First-principles data

Crystal & Symmetry & Case & Theory & Remark & Result & observed \\
\hline
gray tin (elemental tin) & - & - & SevenNet-l3i5 (machine-learned potential) & - & shear modulus (Hill average) 5.96 GPa; Young's modulus (Hill average) 16.65 GPa; elastic constant C11 34.71 GPa; elastic constant C12 22.84 GPa; elastic constant C44 5.98 GPa; Poisson's ratio (Hill average) 0.396 & C11 = 69 GPa (gray tin, 300 K), C12 = 33 GPa (inelastic neutron scattering data), C44 = 36.2 GPa (gray tin, 300 K); Sn (I41/amd): Young's modulus = 49.9 GPa (cast), Poisson's ratio = 0.36; Sn (β (tetragonal), I41/amd): shear modulus = 20.6 GPa \\
Ga3Al5Te4Se4 & - & two-dimensional (2D) nanosheet, in-plane strain: +1.6%, biaxial & HSE06@PBE & doubtful & electron affinity 3.63 eV & - \\
Al4Ga2NP5 & #156 & - & PET-OMAD-S (machine-learned potential) & - & lowest optical phonon at the zone centre (negative if imaginary) 47.56 cm⁻¹ & - \\
AsGaAlP3 & P3m1 & - & PET-OMat-S (machine-learned potential) & - & volume 22.5 Å³/atom & - \\